First-principles data

zircon-type LuVO4 (I41/amd, #141), with r2SCAN cell and atomic positions | r2SCAN0 | calculated least direct gap: 5.53 eV [lab value: band gap = 3.8 eV (single crystal)]
Fe2B2O5 (P-1, #2) | vdW-DF-cx | spin moment of Fe: 3.35 μB
Zn3As2 (P42/nmc, #137) | r²SCAN | formation energy: -0.22 eV per atom [lab value: formation enthalpy = -136 kJ/mol]
orthorhombic perovskite LaGaO3, with r2SCAN cell and atomic positions | G0W0@HSE06 | calculated least direct gap: 6.49 eV [lab value: band gap = 4.4 eV]
C15 LaIr2 | PBE+D3 | lattice constant a: 7.661 Å [lab value: a = 7.688 Å (C15 Cu2Mg type)]
δ-WC | HSE06+D3 | bulk modulus: 449 GPa [lab value: bulk modulus = 384 GPa (WC type)]
alpha-AlH3, with r2SCAN cell and atomic positions | RPA | formation energy: -0.09 eV per atom [lab value: formation enthalpy = -12 kJ/mol (298 K, calorimetry)]
NaNO2 (Imm2, #44) | vdW-DF2 | volume: 13.5 Å³ per atom [lab value: volume = 13.00 Å³/atom (30 K, diffraction)]
SmCrO3 (Pnma) | r2SCANh (remark: in its own antiferromagnetic order; 4f moments left out) | net magnetic moment: 0.00 μB per atom
BN (F-43m, #216) | r2SCANh | lattice constant a: 3.602 Å [lab value: a = 3.615 Å (zinc blende, high-pressure form)]
YGa2 (P6/mmm, #191) | optB86b-vdW | lattice constant a: 4.191 Å | lattice constant c: 4.067 Å [lab value: a = 4.217, c = 4.111 Å (diffraction)]
Zn3In2S6 (P3m1, #156) | revPBE | formation energy: -0.59 eV per atom
LaAuSb2 (P4/nmm, #129) | PBE0 | lattice constant a: 4.417 Å | lattice constant c: 10.710 Å [lab value: a = 4.434, c = 10.472 Å (tetragonal ZrCuSi2 type, powder XRD)]
rock-salt CsF (Fm-3m, #225) | HSE | static dielectric constant: 10.2 [lab value: static permittivity = 8.08 (290 K)]
double perovskite Ba2MgWO6 | r2SCAN0 | electronic permittivity: 3.86
KPb2Cl5 (P21/c, #14) | vdW-DF-cx (remark: it relaxed far from the starting structure) | elastic constant C33: 38.1 GPa | elastic constant C44: 12.9 GPa | elastic constant C66: 16.5 GPa